Calculated properties

Formula, Space group, System, Method, Calculated smallest direct gap [eV], measured
N, No. 4, under 4 GPa pressure, LAK, 7.052, "N2 (Pa-3): optical gap = 8.5 eV (film, 6 K, VUV absorption)"
Hf2TiSe6, R-3, -, r2SCAN+D3(BJ), 0.855, -